Calculations on hexagonal Ni5 Pd1 (No. 189) with DFT (PBEsol) yield a DOS near E_F (about ±0.2 eV) of 1.963 states/eV per atom, a spin polarization P close to the Fermi level of -84.11 %, a G_VRH of 74.70 GPa, a VRH-averaged elastic modulus E of 201.3 GPa, an elastic modulus C11 of 334.2 GPa and an elastic modulus C12 of 171.4 GPa.
Calculations on orthorhombic Ta7 V1 (No. 47) (under biaxial strain of +1.6% in the (100) plane) with mBEEF yield a DOS near E_F (about ±0.2 eV) of 1.430 states/eV per atom.
With DFT (PBEsol), we obtain for a sheet of Nb2 Pd1 S6 a DOS near E_F (about ±0.2 eV) of 0.158 states/eV per atom.
With DFT (PBEsol), we obtain for tetragonal In4 Mn2 Sc1 (No. 139) a DOS near E_F (about ±0.2 eV) of 0.751 states/eV per atom, a spin polarization P close to the Fermi level of -15.64 %, a G_VRH of 37.28 GPa, a VRH-averaged elastic modulus E of 95.36 GPa, an elastic modulus C11 of 124.9 GPa and an elastic modulus C12 of 69.47 GPa.
With DFT (PBEsol), we obtain for rhombohedral Cu3 Ni1 Pd1 Sc1 (No. 160) (under biaxial strain of +1% in the (0001) plane) a DOS near E_F (about ±0.2 eV) of 0.451 states/eV per atom, an energy difference ΔE with respect to the unstrained lattice of 2.149 meV atom⁻¹ and a direction-averaged in-plane stress σ_ip (positive for tension) of 2.648 GPa.
With HSE12s, we obtain for tetragonal Cr1 Rh2 (No. 139) a DOS near E_F (about ±0.2 eV) of 0.602 states/eV per atom, an average v_F of 6.521 10⁵ m/s, a G_VRH of 144.5 GPa, a VRH-averaged elastic modulus E of 369.9 GPa, an elastic modulus C11 of 591.9 GPa and an elastic modulus C12 of 110.2 GPa.
Calculations on tetragonal P2 Sc1 Ti3 (No. 107) with DFT (PBEsol) yield a DOS near E_F (about ±0.2 eV) of 0.771 states/eV per atom, a G_VRH of 82.62 GPa, a VRH-averaged elastic modulus E of 207.1 GPa, an elastic modulus C11 of 207.3 GPa, an elastic modulus C12 of 118.4 GPa and an elastic modulus C13 of 77.08 GPa.
With HSE06 hybrid DFT, we obtain for monoclinic Fe5 Pt1 (No. 12) (ISPIN = 1) a DOS near E_F (about ±0.2 eV) of 0.590 states/eV per atom and an energy difference E − E(FM start) of 2205 meV per Fe atom.
Calculations on rhombohedral Co4 Ga3 Ge1 (No. 146) with HSE06 hybrid DFT yield a DOS near E_F (about ±0.2 eV) of 0.137 states/eV per atom, a spin polarization P close to the Fermi level of 78.14 % and a maximum local spin moment of 1.497 Bohr magnetons.
With TM, we obtain for Ru3Se4 (R-3m) a DOS near E_F (about ±0.2 eV) of 1.173 states/eV per atom.
With DFT-LDA, we obtain for hexagonal Au3 Ba1 Ni2 (No. 191) a DOS near E_F (about ±0.2 eV) of 0.608 states/eV per atom.
With HISS, we obtain for orthorhombic Hf2 N4 V1 Zr1 (No. 47) (under an applied pressure of 12 GPa) a DOS near E_F (about ±0.2 eV) of 0.185 states/eV per atom, a spin polarization P close to the Fermi level of -4.73 % and a maximum local spin moment of 2.168 Bohr magnetons.
With LAK, we obtain for orthorhombic Nb1 Si1 (No. 65) a DOS near E_F (about ±0.2 eV) of 0.473 states/eV per atom and an average v_F of 8.046 10⁵ m/s.
Calculations on tetragonal V3 Zn2 (No. 139) (uniaxial strain ε = +0.5% along [110]) with DFT (PBEsol) yield a DOS near E_F (about ±0.2 eV) of 0.740 states/eV per atom, an energy difference ΔE with respect to the unstrained lattice of -0.047 meV atom⁻¹ and an axial stress under uniaxial loading (tensile positive) of -0.377 GPa.
Calculations on orthorhombic Ag1 Cu3 (No. 59) with r2SCAN meta-GGA yield a DOS near E_F (about ±0.2 eV) of 0.317 states/eV per atom.
With r2SCAN+D3(BJ)-ATM, we obtain for orthorhombic Cd1 S1 Zr3 (No. 63) a DOS near E_F (about ±0.2 eV) of 0.831 states/eV per atom.
Calculations on AuIn2 (Fm-3m) (+0.75% uniaxial strain along [111]) with HSE06 hybrid DFT yield a DOS near E_F (about ±0.2 eV) of 0.304 states/eV per atom and an average v_F of 13.82 10⁵ m/s.
Calculations on TaCrIr6 (P4/mmm) with MS2 yield a DOS near E_F (about ±0.2 eV) of 0.572 states/eV per atom, a spin polarization P close to the Fermi level of 25.31 % and a maximum local spin moment of 2.004 Bohr magnetons.
Calculations on tetragonal Au1 Ba2 Pd4 Sb3 (No. 115) with optPBE-vdW yield a DOS near E_F (about ±0.2 eV) of 0.514 states/eV per atom.
Calculations on tetragonal Ga1 Ir2 W1 (No. 123) with DFT (PBEsol) yield a DOS near E_F (about ±0.2 eV) of 0.361 states/eV per atom, an average v_F of 6.959 10⁵ m/s, a G_VRH of 132.7 GPa, a VRH-averaged elastic modulus E of 345.4 GPa, an elastic modulus C11 of 574.1 GPa and an elastic modulus C12 of 134.8 GPa.
Calculations on L10 FePt (P4/mmm) with DFT (PBEsol) yield a DOS near E_F (about ±0.2 eV) of 0.643 states/eV per atom, an average v_F of 5.045 10⁵ m/s, a spin polarization P close to the Fermi level of -35.21 %, a maximum local spin moment of 2.857 Bohr magnetons, an E_MCA (positive: easy axis, negative: easy plane) of 1.464 meV atom⁻¹ and a magnetocrystalline anisotropy energy density (positive for an easy axis) of 17.49 MJ/m³. In experiments on it, the ordered moment is 2.8 μB (for Fe, by neutron diffraction, on a bulk sample). In experiments on FePt (L1_0, P4/mmm), the magnetic anisotropy constant is 7 MJ/m³ (K1).
With SOGGA, we obtain for orthorhombic Bi3 In1 Ni2 (No. 38) a DOS near E_F (about ±0.2 eV) of 0.601 states/eV per atom.
Calculations on trigonal Ge2 In2 Ti1 V3 (No. 156) with DFT (PBEsol) yield a DOS near E_F (about ±0.2 eV) of 0.851 states/eV per atom.
With DFT (PBEsol), we obtain for tetragonal Al1 In1 Nb1 Zr1 (No. 99) a DOS near E_F (about ±0.2 eV) of 0.519 states/eV per atom.
Calculations on monoclinic Ag3 Ni1 Pt2 (No. 12) (using the Pt2NiCu3 cell parameters) with rVV10 yield a DOS near E_F (about ±0.2 eV) of 0.519 states/eV per atom.
Calculations on trigonal As2 Bi2 Hf3 Zr1 (No. 156) with MS0 yield a DOS near E_F (about ±0.2 eV) of 0.232 states/eV per atom.
Calculations on tetragonal Al3 Cu4 (No. 139) with r2SCAN meta-GGA yield a DOS near E_F (about ±0.2 eV) of 0.184 states/eV per atom.
Calculations on hexagonal Ir1 La3 Mg3 Pd2 (No. 189) with WC yield a DOS near E_F (about ±0.2 eV) of 0.697 states/eV per atom.
Calculations on tetragonal Co4 In3 Mg1 (No. 123) with DFT-LDA yield a DOS near E_F (about ±0.2 eV) of 0.605 states/eV per atom.
With HSE12s, we obtain for MnIr2In4 (R-3m) (remark: not the ground state) a DOS near E_F (about ±0.2 eV) of 0.350 states/eV per atom, a spin polarization P close to the Fermi level of -8.31 % and a maximum local spin moment of 4.519 Bohr magnetons.
Calculations on tetragonal Cu3 Rh1 (No. 139) (+2.4% [100]/[001] shear strain) with DFT-LDA yield a DOS near E_F (about ±0.2 eV) of 0.675 states/eV per atom and an average v_F of 2.214 10⁵ m/s.
Calculations on orthorhombic Cr1 Hf1 Ti1 (No. 74) with DFT (PBEsol) yield a DOS near E_F (about ±0.2 eV) of 1.549 states/eV per atom, a G_VRH of 22.29 GPa, a VRH-averaged elastic modulus E of 63.63 GPa, a ν_H of 0.427, a polycrystalline longitudinal elastic wave velocity v_l of 4.280 km/s and a polycrystalline transverse sound velocity of 1.524 km/s.